Simulation summary

PBE gives tetragonal HfNbO₄ (space group P4̄m2) a mean atomic volume of 11.0 Å³ per atom.

PBE+D3(BJ) gives hexagonal Cl₂MoP₂Re (space group P6̄m2) (3 GPa) a density of electronic states g(E) within roughly 0.2 eV on either side of the Fermi level of 0.798 states/eV per atom.

PBEsol predicts that Pb2TiSnO6 (space group Fm-3m) has a mh* (harmonic average over directions) of 0.524 m_0, a Voigt–Reuss–Hill shear modulus of 76.78 GPa, a VRH Young's modulus of 200.5 GPa, a C11 of 294.1 GPa and a C12 of 110.9 GPa.

PBEsol gives monoclinic Al₃In₂N₈Y₃ (space group Cm) (-2.4% (001) biaxial strain, out-of-plane dimension fixed) (remark: doubtful) a mh* (harmonic average over directions) of 0.677 m_0.

PBEsol predicts that a 2D slab of In₂SSe (biaxial strain ε∥ = +3%) has a CBM effective mass of 0.19 m_0.

r²SCAN predicts that trigonal S (space group P3₁21) has a calculated minimum direct energy gap of 2.358 eV.

r²SCAN gives a 2D slab of Cl₆CrRu a vacuum work function of 6.11 eV.

revPBE gives In2Ga4P5As (space group Cm) (-2.4% uniaxial strain along [100]) a CBM effective mass of 0.12 m_0.

PET-OMAD-S (machine-learned potential) predicts that trigonal Hg₂Mg₃Se₆Zn (space group P3m1) has a bulk modulus K of 49 GPa.

LDA gives hexagonal FeNbS₄ (space group P6̄m2) a total magnetic moment per atom of 0.21 μB/atom.

MACE-MPA-0 (machine-learned potential) gives Ga5AlSb6 (space group P3m1) (at 1.5 GPa) a mean atomic volume of 29.0 Å³ per atom.

GFN1-xTB (tight binding) predicts that orthorhombic CGe₂Si (space group Pmm2) (3 GPa) has a density of electronic states g(E) within roughly 0.2 eV on either side of the Fermi level of 0.299 states/eV per atom.

PBEsol predicts that fcc Fe (remark: not the ground state) has a total magnetic moment per atom of 0.85 μB/atom. Experimentally, Fe (fcc, Fm-3m) has a saturation moment per atom of 2.5 μB (film, metastable fcc, epitaxial, high-spin, lattice constant 3.65 A).

CHGNet 0.3.0 (machine-learned potential) predicts that AlB2-type TaB2 (space group P6/mmm) has a mean atomic volume of 9.3 Å³ per atom. As measured, it has a volume of 8.90 Å³/atom (diffraction).

r²SCAN predicts that monoclinic NiO₄W (space group P2/c) has a smallest first-neighbour distance of oxygen of 1.812 Å and a longest O–neighbour distance in the first coordination sphere of 2.117 Å.

PBEsol predicts that tetragonal InN₄Sc₂Y (space group I4̄m2) has a mh* (harmonic average over directions) of 0.396 m_0.